DFT results

MnI2 (P-3m1)
functional: PBE0
calculated least direct gap: 4.51 eV
lab value: MnI2 (P-3m1): band gap = 4.4 eV (film, 1 layer, scanning tunnelling microscopy and spectroscopy)

Ca12Al14O33 (I-4)
functional: AM05
lattice constant a: 12.023 Å
lattice constant c: 11.921 Å

Ba2 Bi1 In1 S5 (Cmc2₁)
functional: B3LYP
volume: 29.3 Å³/atom
lab value: volume = 27.36 Å³/atom (293 K, diffraction)

Bi12SiO20 (I23)
functional: vdW-DF-cx
volume: 15.5 Å³/atom
lab value: volume = 15.63 Å³/atom (diffraction)

spinel mercury chromium sulfide
functional: DFT (LDA)
volume: 18.0 Å³/atom

palladium iodate (Pbca), after r2SCAN+rVV10 structural relaxation
functional: r²SCANh
calculated least direct gap: 2.53 eV

Ba2 O11 Te2 V2 (P2₁/m)
functional: HSEsol
calculated band gap: 4.59 eV

BaHgS2 (Pmc21)
functional: r²SCAN+D3
energy of formation: -1.41 eV/atom

dimorphite (As4S3) (Pnma)
functional: DFT-r2SCAN
bulk modulus: 6 GPa
lab value: bulk modulus = 17 GPa (dimorphite, isothermal, static compression)

rock-salt europium(II) telluride (Fm3̄m)
functional: vdW-DF3-opt2
lattice constant a: 6.447 Å
lab value: a = 6.598 Å (rock salt, bulk)

pyrite-type nickel diselenide (Pa3̄)
functional: DFT-HSE06
remark: in its own antiferromagnetic order
net moment: 0.00 μB/atom

beryllium sulphate (I4̄)
functional: vdW-DF-cx
volume: 11.6 Å³/atom
lab value: volume = 11.59 Å³/atom (diffraction)

matlockite-type barium chloride fluoride
functional: rev-vdW-DF2
energy of formation: -3.49 eV/atom

Co2FeGa (Fm-3m)
functional: DFT-PBE
net moment: 1.25 μB/atom
lab value: saturation moment per atom = 1.29 μB

double perovskite cesium sodium iron chloride (Fm3̄m)
functional: optB88-vdW
volume: 27.4 Å³/atom
lab value: volume = 27.64 Å³/atom (300 K, diffraction)

orthorhombic zinc silicon nitride (Pna2₁)
functional: HSE06+D3
calculated least direct gap: 5.35 eV

B4 Be4 Na2 O11 (P1)
functional: BEEF-vdW
volume: 9.9 Å³/atom

B3 H1 Li1 Na1 O8 Si1 (P2₁/c)
functional: revPBE
energy of formation: -2.22 eV/atom

titanium oxybromide (Pmmn)
functional: RPBE
remark: it relaxed far from the starting structure
lattice constant a: 3.415 Å
lattice constant b: 4.106 Å
lattice constant c: 9.851 Å
lab value: a = 3.485 Å (short in-plane axis, on the paper's own axes)

Co2 Si1 Ti1 (Fm3̄m)
functional: optB86b-vdW
lattice constant a: 5.717 Å
lab value: a = 5.743 Å

K1 O6 Os2 (Fd3̄m)
functional: LAK
calculated band gap: 0.00 eV
lab value: band gap = 0 eV (β-pyrochlore, a metal, no gap)

indium (I4/mmm)
functional: HSEsol
lattice constant a: 3.259 Å
lattice constant c: 4.786 Å
lab value: a = 3.251, c = 4.947 Å (bct, 293 K)

YAG (Y3Al5O12) (Ia-3d)
functional: DFT-r2SCAN
electronic permittivity: 3.40
lab value: electronic permittivity = 3.5 (garnet)

CsCl-type cesium iodide (Pm3̄m)
functional: r²SCAN+D3
longitudinal speed of sound: 2.33 km/s
transverse speed of sound: 1.36 km/s
Debye temperature: 124 K
lab value: longitudinal speed of sound = 2.225 km/s (CsCl type, 286 K, Hill average of single-crystal elastic constants, ultrasonic pulse), transverse speed of sound = 1.276 km/s (CsCl type, 286 K, Hill average of single-crystal elastic constants, ultrasonic pulse), Debye temperature = 102 K (from measurements near half the Debye temperature)